Calculations on intermetallic Li₂TlPb (space group No. 225) with r2SCAN yield a volume of 21 Å³/atom.
Calculations on ordered Mg₀.₅Cd₀.₅Se (space group No. 186) with LDA yield a volume of 27 Å³/atom.
With PBE+D3(BJ), we obtain for SnMo₂ReS₈ (tin molybdenum rhenium sulfide) (space group No. 187) a volume of 18 Å³/atom.
Calculations on SnSi₂ (tin silicide) (space group No. 191) with PBE yield a volume of 20 Å³/atom.
Calculations on Pb₃ZrTi₂O₉ (lead zirconium titanium oxide) (space group No. 65) with r2SCAN yield a volume of 13 Å³/atom.
With rev-vdW-DF2, we obtain for HfZrS4 (space group P1) (remark: doubtful: it relaxed to a cell whose proportions differ from the given one's by over 8%) a volume of 22 Å³/atom.
With PBE, we obtain for AgAl (space group P-6m2) (+0.8% biaxial strain in the (0001) plane) a volume of 17 Å³/atom. In experiments on unstrained AgAl (R-3m), the volume is 17.18 Å³/atom (diffraction).
With revTPSS, we obtain for ordered LiCaSb₀.₅As₀.₅ (space group No. 25) a volume of 24 Å³/atom.
Calculations on HfWCTi (space group No. 160) with PBEsol yield a volume of 15 Å³/atom.
With rev-vdW-DF2, we obtain for PbZnSe2 (space group Cm) a volume of 28 Å³/atom.
Calculations on AlB5P6 (space group Amm2) with LDA yield a volume of 16 Å³/atom.
With PET-OMat-S (machine-learned potential), we obtain for YPb₂TaO₆ (yttrium lead tantalum oxide) (space group No. 123) (12 GPa) a volume of 14 Å³/atom.
With MACE-MPA-0 (machine-learned potential), we obtain for ScAlN2 (space group Pmmn) a volume of 10 Å³/atom.
Calculations on cesium chloride (CsCl) (space group No. 216) with SevenNet-l3i5 (machine-learned potential) yield a volume of 63 Å³/atom. Experiment gives CsCl (Pm-3m) a volume of 35.04 Å³/atom (diffraction).
Calculations on zinc-blende aluminum antimonide with r2SCAN+rVV10 yield a volume of 29 Å³/atom. Experiment gives it a volume of 28.86 Å³/atom (diffraction).
Calculations on zirconium monocarbide (ZrC) (space group No. 194) (15 GPa) with r2SCAN+rVV10+SOC yield a volume of 12 Å³/atom. In experiments on ZrC (Fm-3m) at ambient pressure, the volume is 12.98 Å³/atom (298 K, diffraction).